Computed values

We ran HSE06 on ZrBa6O8 in Fm-3m and found that its calculated minimum direct band gap is 4.00 eV, its density ρ is 5.58 g/cm^3 and its ΔE vs. competing phases is 44 meV/atom.
When Sr3N2 in Ia-3 is calculated with HSE06, the calculated minimum direct band gap is 1.22 eV and the bandgap calculated with spin–orbit coupling (SOC) is 1.19 eV.
We ran HSE06 on CdSmCsSe3 in Cmcm (remark: 4f levels left out) and found that its calculated minimum direct band gap is 3.04 eV. When it is measured, the band gap is 2.47 eV (single crystal, (010) face).
When In2CdGeN4 in Pmn2_1 is calculated with HSE06, the calculated minimum direct band gap is 1.39 eV and the bandgap calculated with spin–orbit coupling (SOC) is 1.39 eV.
When TiBaF6 in R-3m is calculated with HSE06, the calculated minimum direct band gap is 6.84 eV.
When FeW7P16O56 in P-1 is calculated with r2SCAN+U, the calculated minimum direct band gap is 1.29 eV.
When HoSbTe3 in R3m is calculated with HSE06 (remark: 4f levels left out), the calculated minimum direct band gap is 1.10 eV.
We ran r2SCAN+rVV10 on ZrRb4Se4 in P4_2/nmc and found that its calculated minimum direct band gap is 3.18 eV.
When SrCaHf7O16 in R3 is calculated with HSE06, the calculated minimum direct band gap is 6.17 eV.
When SnInLiO4 in Imma is calculated with HSE06, the calculated minimum direct band gap is 3.93 eV and the bandgap calculated with spin–orbit coupling (SOC) is 3.92 eV.
When hexagonal YGaO3 in P63cm is calculated with HSE06, the calculated minimum direct band gap is 4.73 eV.
We ran r2SCAN on CoCuLi2O4 in Imma and found that its calculated minimum direct band gap is 0.76 eV.
We ran HSE06 on CuGeAsTe in Pca2_1 and found that its calculated minimum direct band gap is 0.37 eV and its bandgap calculated with spin–orbit coupling (SOC) is 0.26 eV.
When empressite (AgTe) is calculated with HSE06, the calculated minimum direct band gap is 0.87 eV. Experimentally, it has a band gap of 0.73 eV (orthorhombic).
We ran HSE06 on V2CaO6 in Pnma and found that its calculated minimum direct band gap is 4.13 eV.
We ran HSE06 on SnAg2BaS4 in I-42m and found that its calculated minimum direct band gap is 2.38 eV, its bandgap calculated with spin–orbit coupling (SOC) is 1.30 eV, its density ρ is 4.92 g/cm^3 and its ΔE vs. competing phases is -44 meV/atom. When SnAg2BaS4 (orthorhombic, I222) is measured, the band gap is 1.88 eV (single crystal) and the density is 4.99 g/cm³ (single crystal, X-ray density).
When ScAuO2 in P6_3/mmc is calculated with HSEsol, the calculated minimum direct band gap is 2.83 eV, the bandgap calculated with spin–orbit coupling (SOC) is 2.57 eV, the density ρ is 8.45 g/cm^3 and the ΔE vs. competing phases is 28 meV/atom.
We ran HSE06 on Y3Au3Bi4 in I-43d and found that its calculated minimum direct band gap is 0.89 eV and its bandgap calculated with spin–orbit coupling (SOC) is 0.50 eV.
When Al4SbAs3 in P-43m is calculated with HSE06, the calculated minimum direct band gap is 1.36 eV.
When AlAgTeSe in I2_12_12_1 is calculated with HSE06, the calculated minimum direct band gap is 2.07 eV.
When chalcopyrite GaCuTe2 is calculated with HSE06, the calculated minimum direct band gap is 1.38 eV and the bandgap calculated with spin–orbit coupling (SOC) is 1.13 eV. Experiment gives it a band gap of 1.2 eV and a band gap of 1.23 eV (chalcopyrite).
We ran HSE06 on CeGeO4 in I4_1/amd and found that its calculated minimum direct band gap is 3.43 eV, its density ρ is 5.74 g/cm^3 and its ΔE vs. competing phases is 14 meV/atom.
We ran HSE06 on IrBa4O6 in R-3c and found that its calculated minimum direct band gap is 1.53 eV.
We ran HSE06 on Pt2RbS3 in R-3m and found that its calculated minimum direct band gap is 2.17 eV.
We ran HSE06 on Ru15CdC64O64 in C2/m and found that its calculated minimum direct band gap is 2.85 eV and its bandgap calculated with spin–orbit coupling (SOC) is 2.85 eV.
When Cs2CdSnO4 in I-4 is calculated with HSE06, the calculated minimum direct band gap is 3.41 eV.
We ran HSE06 on double perovskite BiLaSr2O6 and found that its calculated minimum direct band gap is 4.03 eV, its bandgap calculated with spin–orbit coupling (SOC) is 3.65 eV, its density ρ is 6.53 g/cm^3 and its ΔE vs. competing phases is -13 meV/atom.
We ran HSE06 on Cu3PSe3S in Cm and found that its calculated minimum direct band gap is 1.29 eV and its bandgap calculated with spin–orbit coupling (SOC) is 1.10 eV.
When CaLiSb in P4/nmm is calculated with r2SCAN+rVV10, the calculated minimum direct band gap is 1.15 eV.
When ZnAg2SiTe3S in Cm is calculated with HSE06, the calculated minimum direct band gap is 1.07 eV.
We ran HSE06 on MoSeS in Pnma and found that its calculated minimum direct band gap is 1.91 eV.
When Nb3CaO6 in Immm is calculated with HSE06, the calculated minimum direct band gap is 0.50 eV.